Calculated properties

Cu2ZnTiSe4 (I-4) / r²SCAN+rVV10 / ρ_calc 5.33 g/cm3 / decomposition energy (negative if stable) 83 meV/atom / crystal binding energy relative to isolated atoms 3.90 eV atom⁻¹
vacancy-ordered double perovskite Cs2HfI6 / DFT-PBE / volume per atom 48 Å3/atom [lab value: volume = 43.46 Å³/atom (diffraction)]
La2FeO2S2 (Pccm) / DFT (r2SCAN) / enthalpy of formation -2.6 eV atom⁻¹
SrAgSb (P63/mmc) / hybrid DFT (HSE06) / calculated minimum direct energy gap 0.88 eV / ρ_calc 6.12 g/cm3 / decomposition energy (negative if stable) -125 meV/atom
RbCoCrCl6 (Cm) / r²SCAN+U / volume per atom 25 Å3/atom
ThFeH8 (Amm2) / DFT (r2SCAN) / ρ_calc 6.94 g/cm3 / decomposition energy (negative if stable) 159 meV/atom / crystal binding energy relative to isolated atoms 3.11 eV atom⁻¹ / density of states at the Fermi energy 0.03 per eV per atom
MgSn3Br8 (R-3m) / r²SCAN+rVV10 / enthalpy of formation -1.0 eV atom⁻¹
TiFeSi (Ima2), no spin / DFT (r2SCAN) / volume per atom 13 Å3/atom [lab value: TiFeSi (Ima2): volume = 13.23 Å³/atom (diffraction)]
RbPdCrF6 (F-43m) / PBE+U (remark: without LO-TO splitting) / maximum zone-center phonon frequency (no LO-TO splitting) 514 cm⁻¹
Ra3NiO5 (I4/mcm) / r²SCAN+U / enthalpy of formation -2.1 eV atom⁻¹
KOH·2H2O (P4mm) / r²SCAN+rVV10 / ρ_calc 1.96 g/cm3 / crystal binding energy relative to isolated atoms 3.61 eV atom⁻¹
Cu2HgSnS4 (I-42m) / DFT-PBE / volume per atom 22 Å3/atom
Ti2NiAs (Pmn21) / DFT-PBE / ρ_calc 6.31 g/cm3 / decomposition energy (negative if stable) 79 meV/atom / crystal binding energy relative to isolated atoms 5.25 eV atom⁻¹ / density of states at the Fermi energy 0.70 per eV per atom
WC-type NbN / DFT (r2SCAN) / volume per atom 11 Å3/atom [lab value: volume = 10.44 Å³/atom (diffraction)]
W2FeNiB2 (Pmn21), without spin polarization / DFT (r2SCAN) / enthalpy of formation -0.3 eV atom⁻¹
VWO4 (Cmmm) / r²SCAN+U / calculated minimum direct energy gap 0.85 eV
NaMoOF2 (C2/c) / DFT (r2SCAN) / total magnetic moment per atom 0.0 μ_B/atom
CuCdO2 (C2) / hybrid DFT (HSE06) / calculated bandgap energy 1.9 eV
La2MgFeO6 (P21/c), double counting: following, kelvin: 600 / PBEsol+DMFT at 600 K, paramagnetic / DMFT band gap in the paramagnetic phase 0.9 eV / max. long-lived local moment m_z (DMFT, PM phase) 3.8 μ_B / largest unscreened (instantaneous) local moment along one axis within DMFT 3.94 μ_B
HoAu2Si2 (I4/mmm) / DFT-PBEsol (remark: 4f moments left out) / total magnetic moment per atom 0.0 μ_B/atom
LiUSe2 (R-3m) / hybrid DFT (HSE06) / enthalpy of formation -1.7 eV atom⁻¹
Li2VCl4 (Cmmm) / DFT-PBE / volume per atom 20 Å3/atom
cristobalite-type GeO2 (P41212) / hybrid DFT (HSE06) / calculated minimum direct energy gap 5.50 eV / ρ_calc 3.71 g/cm3 / decomposition energy (negative if stable) 15 meV/atom [lab value: GeO2 (phase not stated): density = 4.228 g/cm³ (given as specific gravity); GeO2 (rutile, P42/mnm): band gap = 4.68 eV (10 K, optical absorption)]
MgNiGe (P4/nmm) / r²SCAN+rVV10 / enthalpy of formation -0.3 eV atom⁻¹
TiMnCo3Sn2 (R3m) / DFT (r2SCAN) / largest atomic magnetic moment 3.77 μ_B / magnetization 0.00 T / magnitude of the spin polarization at the Fermi level 0.0 % / energy gain of the FM state over the most stable alternative spin configuration -18 meV per magnetic atom
K3NaZrO4 (P-43m) / hybrid DFT (HSE06) / volume per atom 19 Å3/atom
CsTi2ICl4 (C2/m) / r²SCAN linear response, mean field / mean-field Néel temperature T_N from linear-response theory 370 K
BaCa2As2 (P-3m1) / DFT (r2SCAN) / ε_∞ (r2SCAN) 6.46
Eu2ZnO2Cl4 (P-4m2) / DFT-PBEsol / Hubbard-I f-to-conduction-band excitation energy 8.5 eV
PbThF6 (Pmn21) / r²SCAN+rVV10 / enthalpy of formation -3.8 eV atom⁻¹
BaThO3 (Pnma) / DFT (r2SCAN) / enthalpy of formation -3.6 eV atom⁻¹
HfIr (Pnma) / DFT (r2SCAN) / volume per atom 18 Å3/atom